First-principles data

With r2SCAN, we obtain for hexagonal Ge3(BO3)N3 (No. 176) (species: N2) a decomposition energy per N2 released of 0.57 eV per molecule and a relative mass loss Δm/m0 for the first N2 release step of 8.8 %.
Calculations on monoclinic NaClO2 (No. 15) with r2SCAN yield a mass per unit volume of 2.55 g/cm^3, a formation energy ΔEcp relative to the most competing phases of 339 meV/atom and an atomisation energy per atom of 2.74 eV per atom. Experiment gives NaClO2 (C2/c) a density of 2.468 g/cm³.
Calculations on cubic Pr3Ga5O12 (No. 230) with r2SCAN yield a volume per atom of 12.5 Å3/atom.
Calculations on Sr2AlAsO6 (Fm-3m) with HSE06 yield a volume per atom of 10.7 Å3/atom.
Calculations on trigonal InNb6Te8 (No. 147) with r2SCAN+rVV10 yield a mass per unit volume of 7.70 g/cm^3, a formation energy ΔEcp relative to the most competing phases of 7 meV/atom, an atomisation energy per atom of 4.74 eV per atom and a total density of states (TDOS) at EF of 0.35 per eV per atom.
Calculations on rhombohedral NaNbB2O6 (No. 148) (temperature: 300, grain: 20) with Boltzmann equation in PET-MAD, on a structure that the potential relaxed and DFT didn't yield a κC/(κP + κC) at 300 K (phonon BTE, ML potential) of 6 %, a Γ_4ph/Γ_total of heat-carrying modes (300 K, BTE, ML potential) of 13 %, a phonon mean-free-path at a normalised accumulated thermal conductivity of 0.5 at 300 K (Peierls–Boltzmann equation, ML interatomic potential) of 18.3 nm and an average lattice thermal conductivity at 300 K for a grain size of 20 nm (BTE, machine-learning potential) of 2.9 W/m-K.
With r2SCAN, we obtain for LiHfRh2 (Fm-3m) an integrated solar absorptance A_sol of an optically flat surface of 39 %, a localized surface plasmon resonance quality factor −ε1/ε2 at 633 nm of 0.71, a spectral reflectance at 633 nm of 64 %, a daylight transmittance at a film thickness of 10 nm of 40 %, an absolute reflectance anisotropy between polarizations at 633 nm of 0 points and an intermediate-to-maximum principal plasma frequency ratio of 1.
Calculations on 1T-MoS2 with PBEsol yield a volume per atom of 17.4 Å3/atom. In the lab, MoS2 (R3m) shows a volume of 17.68 Å³/atom (diffraction).